formula, space group, method, result, lab value
palladium copper antimonide Pd4CuSb, Cmmm, r2SCAN, unscreened free-carrier plasma energy ħω_p 5.94 eV; lowest principal unscreened plasma frequency 5.80 eV; Q_LSP (−ε′/ε″) at 633 nm 0.55; solar absorptance of an opaque sample 35 %; luminous transmittance of a 10 nm thick film 33 %; width of the hyperbolic region 0.00 eV, -
CaTaRh2, P4/mmm, r2SCAN, unscreened free-carrier plasma energy ħω_p 4.16 eV; lowest principal unscreened plasma frequency 3.89 eV; lowest bulk plasmon energy 11.58 eV; solar absorptance of an opaque sample 47 %; luminous transmittance of a 10 nm thick film 27 %; width of the hyperbolic region 0.00 eV, -
Sr3Ag2Bi3 intermetallic, Cmcm, r2SCAN+rVV10, unscreened free-carrier plasma energy ħω_p 1.96 eV; lowest principal unscreened plasma frequency 1.77 eV; lowest bulk plasmon energy 11.45 eV; solar absorptance of an opaque sample 59 %; luminous transmittance of a 10 nm thick film 31 %; width of the hyperbolic region 0.00 eV, -
gadolinium copper germanide GdCu2Ge2, I4/mmm, r2SCAN, unscreened free-carrier plasma energy ħω_p 4.60 eV; lowest principal unscreened plasma frequency 4.36 eV; lowest bulk plasmon energy 15.86 eV; solar absorptance of an opaque sample 45 %; luminous transmittance of a 10 nm thick film 28 %; width of the hyperbolic region 0.00 eV, "plasma energy 3.36 eV (in the basal plane, 13 K, Drude-Lorentz fit of reflectivity)"